First-principles data

crystal  space group  case  method  remark  result  experimental value
CaSO4  No. 216  -  PBEsol+D3(BJ)  -  CBM effective mass 0.52 m_0  -
BiSBr  -  freestanding sheet  HSE06  -  calculated bandgap energy 2.44 eV  -
Ga6P5As  No. 8  -  MACE-MPA-0 (machine-learned potential)  without LO-TO splitting  highest phonon wavenumber at q = 0 (without LO–TO splitting) 402 1/cm  -
TaGaF5  Immm  -  rev-vdW-DF2  -  mean density of states in a window of roughly ±0.2 eV centred on EF 0.668 states/eV per atom  -
HfZrTi2O8 (hafnium zirconium titanium oxide)  No. 8  -1% [010] uniaxial strain  r2SCAN  -  ε(0) 18.8  -
Li2SbBiO6  No. 146  -  r2SCAN+rVV10  -  calculated minimum direct band gap 2.463 eV  -
galena (PbS)  No. 225  ε_biax = -0.75% in the (001) plane  PET-OMat-S (machine-learned potential)  -  V/N 26.7 Å3/atom  unstrained PbS (Fm-3m): volume 25.91 Å³/atom (150 K, diffraction)
AgLiNb2O6  R3  -  PBE  doubtful  mh* (harmonic average over directions) 1.938 m_0  -
SnSi4C2Ge3  Cm  -2% biaxial strain in the (001) plane  PBEsol  -  calculated bandgap energy 0.00 eV  -
LiNbS3  R3c  -  PET-OMAD-S+D3(BJ) (machine-learned potential)  -  V/N 17.8 Å3/atom  -
AlGa2BN4  No. 6  -  PBE0@PBE  -  calculated bandgap energy 4.49 eV  -
Mg3Pd3As4  P-43m  -0.8% uniaxial strain along [111]  PBEsol  -  mean density of states in a window of roughly ±0.2 eV centred on EF 0.535 states/eV per atom; ΔE vs. the undeformed cell 0.212 meV per atom; stress along the uniaxial loading direction (positive for tension) -0.408 GPa  -
antifluorite Li2Se  No. 225  -  rSCAN  -  frequency of the lowest Γ-point optical mode (negative values denote imaginary frequencies) 279.5 1/cm  -
alpha-GeTe  -  -  PBEsol  -  V/N 26.1 Å3/atom  GeTe (Fm-3m): volume 27.27 Å³/atom (diffraction)
Nb2WHfO8 (niobium tungsten hafnium oxide)  No. 12  -  PBE  -  average Hf-site bond length (6 nearest neighbors) 2.113 Å  -
HgZn3S4  Pm  +2% biaxial strain in the (010) plane  PBEsol  -  V/N 21.1 Å3/atom  -